{"compound": "Ca2RhZrO6", "space_group": "P2_1/c", "method": "DFT (r2SCAN)", "remark": "without LO-TO splitting", "highest optical phonon frequency at Γ [cm⁻¹]": 763}
{"compound": "wurtzite InN", "space_group": "P63mc", "method": "DFT (r2SCAN)", "remark": "without LO-TO splitting", "highest optical phonon frequency at Γ [cm⁻¹]": 573, "lab value": "InN (F-43m): highest zone-centre phonon 457 cm⁻¹ (film, Raman scattering)"}
{"compound": "57R-silicon carbide", "space_group": "R3m", "method": "DFT (r2SCAN)", "remark": "without LO-TO splitting", "highest optical phonon frequency at Γ [cm⁻¹]": 971, "lab value": "SiC (3-layer polytype, F-43m): highest zone-centre phonon 795 cm⁻¹ (Raman)"}
{"compound": "TaNiB2", "space_group": "Pnma", "method": "DFT (r2SCAN)", "remark": "without LO-TO splitting", "highest optical phonon frequency at Γ [cm⁻¹]": 758}
{"compound": "La2Bi4O9", "space_group": "C2", "method": "DFT (r2SCAN)", "remark": "without LO-TO splitting", "highest optical phonon frequency at Γ [cm⁻¹]": 595}
{"compound": "Ge4Te3S", "space_group": "P2/c", "method": "r²SCAN+rVV10", "remark": "has imaginary modes; without LO-TO splitting", "highest optical phonon frequency at Γ [cm⁻¹]": 257}
{"compound": "Cs2AgF4", "space_group": "Cmce", "method": "DFT (r2SCAN)", "remark": "without LO-TO splitting", "highest optical phonon frequency at Γ [cm⁻¹]": 409}
{"compound": "RbK3Au2As2", "space_group": "Pm", "method": "r²SCAN+rVV10", "remark": "without LO-TO splitting", "highest optical phonon frequency at Γ [cm⁻¹]": 214}
{"compound": "beta-rubidium carbonate", "space_group": "Pnma", "method": "DFT (r2SCAN)", "remark": "without LO-TO splitting", "highest optical phonon frequency at Γ [cm⁻¹]": 1461}
{"compound": "Sr2Cu2ZnO2Se2", "space_group": "I4/mmm", "method": "DFT (r2SCAN)", "remark": "without LO-TO splitting", "highest optical phonon frequency at Γ [cm⁻¹]": 502}
{"compound": "AgIn2SbO6", "space_group": "R3", "method": "DFT (r2SCAN)", "remark": "without LO-TO splitting", "highest optical phonon frequency at Γ [cm⁻¹]": 654}
{"compound": "BaLaAgTe3", "space_group": "Cmcm", "method": "r²SCAN+rVV10", "remark": "without LO-TO splitting", "highest optical phonon frequency at Γ [cm⁻¹]": 144}
{"compound": "InRhF6", "space_group": "C2/m", "method": "r²SCAN+rVV10", "remark": "without LO-TO splitting", "highest optical phonon frequency at Γ [cm⁻¹]": 625}
{"compound": "Ba6Mn5O16", "space_group": "Cmce", "method": "r²SCAN+U", "remark": "without LO-TO splitting", "highest optical phonon frequency at Γ [cm⁻¹]": 748}
{"compound": "IrSiTe", "space_group": "P2_1/c", "method": "DFT (r2SCAN)", "remark": "without LO-TO splitting", "highest optical phonon frequency at Γ [cm⁻¹]": 476}
{"compound": "half-Heusler TaIrGe", "method": "DFT (r2SCAN)", "remark": "without LO-TO splitting", "highest optical phonon frequency at Γ [cm⁻¹]": 208}
{"compound": "YGeF7", "space_group": "P2_1/c", "method": "DFT (r2SCAN)", "remark": "without LO-TO splitting", "highest optical phonon frequency at Γ [cm⁻¹]": 695}
{"compound": "GaWMoO6", "space_group": "Pc", "method": "r²SCAN+U", "remark": "without LO-TO splitting", "highest optical phonon frequency at Γ [cm⁻¹]": 821}
{"compound": "SrLu2O4", "space_group": "Fd-3m", "method": "DFT (r2SCAN)", "remark": "without LO-TO splitting", "highest optical phonon frequency at Γ [cm⁻¹]": 592}
{"compound": "Ca2NAt", "space_group": "R-3m", "method": "DFT (r2SCAN)", "remark": "without LO-TO splitting", "highest optical phonon frequency at Γ [cm⁻¹]": 368}
{"compound": "LaVO4", "space_group": "I41/a", "method": "DFT (r2SCAN)", "remark": "without LO-TO splitting", "highest optical phonon frequency at Γ [cm⁻¹]": 851, "lab value": "LaVO4 (P21/c): highest zone-centre phonon 882 cm⁻¹ (single crystal, polarized Raman)"}
{"compound": "BaCu2O3", "space_group": "Cmmm", "method": "PBEsol+U", "remark": "without LO-TO splitting", "highest optical phonon frequency at Γ [cm⁻¹]": 577}
{"compound": "B-holmium oxide", "method": "DFT (r2SCAN)", "remark": "without LO-TO splitting", "highest optical phonon frequency at Γ [cm⁻¹]": 630, "lab value": "Ho2O3 (Ia-3): highest zone-centre phonon 590 cm⁻¹ (powder, Raman)"}
{"compound": "InAl11O17", "space_group": "P63/mmc", "method": "DFT (r2SCAN)", "remark": "without LO-TO splitting", "highest optical phonon frequency at Γ [cm⁻¹]": 1043}